Calculated properties

Task: estimate the r2SCAN meta-GGA result for tetragonal NbHf$_2$Si (space group P4/mmm, tetragonal) (at the lattice parameters of Hf$_2$NbGa).
Answer: density of states within about 0.2 eV of the Fermi level 0.743 states/eV per atom, mean Fermi velocity 3.557 10⁵ m/s, Drude plasma energy (mean over directions) 4.090 eV, Drude plasma energy (in the basal plane) 4.406 eV, Drude plasma energy (along c) 3.371 eV and resistivity times mean free path, ρλ (mean over directions) 11.94 10⁻¹⁶ Ω m²

Task: estimate the mBEEF result for monoclinic SnGe (space group C2/m, monoclinic) (external pressure of 2 GPa).
Answer: density of states within about 0.2 eV of the Fermi level 0.009 states/eV per atom

Q: What does MS-B86bl give for cubic ZnIrBa$_2$O$_6$ (space group Fm-3m, cubic) (external pressure of 12 GPa) (remark: not the ground state)?
A: The density of states within about 0.2 eV of the Fermi level is 0.205 states/eV per atom, the spin polarisation near the Fermi level is 64.91 % and the largest spin moment on one atom is 1.456 μB.

Task: estimate the AM05 result for orthorhombic SnNb$_2$ (space group Cmmm, orthorhombic).
Answer: density of states within about 0.2 eV of the Fermi level 0.607 states/eV per atom

Task: estimate the SG4 result for tetragonal Cu$_2$CdMg (space group I4/mmm, tetragonal) (at the lattice parameters of MgAgCu$_2$).
Answer: density of states within about 0.2 eV of the Fermi level 0.293 states/eV per atom and mean Fermi velocity 10.67 10⁵ m/s

Q: What does r2SCAN meta-GGA give for tetragonal Al$_4$NiAg$_3$ (space group P4/mmm, tetragonal)?
A: The density of states within about 0.2 eV of the Fermi level is 0.295 states/eV per atom.

Task: estimate the r²SCAN-L result for hexagonal Cu$_6$LiGe (space group P-6m2, hexagonal).
Answer: density of states within about 0.2 eV of the Fermi level 0.276 states/eV per atom

Q: What does r2SCAN meta-GGA give for L12 FeNi$_3$ (space group Pm-3m, cubic) (under uniaxial strain of -3% in the [110] direction)?
A: The density of states within about 0.2 eV of the Fermi level is 0.585 states/eV per atom, the mean Fermi velocity is 3.867 10⁵ m/s, the spin polarisation near the Fermi level is -55.29 %, the largest spin moment on one atom is 3.192 μB, the energy relative to the unstrained cell is 10.22 meV/atom and the uniaxial stress, positive in tension is -10.39 GPa.
When unstrained FeNi3 (Pm-3m) is measured, the ordered moment is 2.75 μB (for Fe, neutron diffraction).

Task: estimate the HSE12 result for rhombohedral CuCo$_3$Ta$_2$ (space group R-3m, rhombohedral).
Answer: density of states within about 0.2 eV of the Fermi level 0.226 states/eV per atom

Task: estimate the SCAN result for Rh3Ir (space group Pm-3m) (+3% uniaxial strain along [001]).
Answer: density of states within about 0.2 eV of the Fermi level 1.213 states/eV per atom and mean Fermi velocity 5.171 10⁵ m/s

Task: estimate the vdW-DF3-opt1 result for WMoVCrC₂ (space group P4mm) (with the lattice vectors of NbMoVCrC₂).
Answer: density of states within about 0.2 eV of the Fermi level 0.528 states/eV per atom

Task: estimate the DFT (PBEsol) result for tetragonal Ga$_2$AuLa$_3$ (space group P4/mmm, tetragonal) (remark: doubtful).
Answer: density of states within about 0.2 eV of the Fermi level 0.883 states/eV per atom

Task: estimate the DFT-LDA result for Sn2GeSi (space group Pmm2) (at 0.5 GPa).
Answer: density of states within about 0.2 eV of the Fermi level 0.059 states/eV per atom

Task: estimate the HSE06 hybrid DFT result for tetragonal ZnPtSr$_2$N (space group P4/mmm, tetragonal).
Answer: density of states within about 0.2 eV of the Fermi level 0.541 states/eV per atom, shear modulus (Hill average) 29.50 GPa, Young's modulus (Hill average) 76.34 GPa, elastic constant C11 91.77 GPa, elastic constant C12 13.49 GPa and elastic constant C13 49.78 GPa

Q: What does BEEF-vdW give for D022 Ni$_3$Ta (space group I4/mmm, tetragonal)?
A: The density of states within about 0.2 eV of the Fermi level is 0.388 states/eV per atom and the mean Fermi velocity is 4.302 10⁵ m/s.

Q: What does HSEsol give for orthorhombic CoHf$_2$N (space group Cmcm, orthorhombic) (under uniaxial strain of -0.8% in the [010] direction)?
A: The density of states within about 0.2 eV of the Fermi level is 0.341 states/eV per atom, the energy relative to the unstrained cell is 0.756 meV/atom and the uniaxial stress, positive in tension is -2.282 GPa.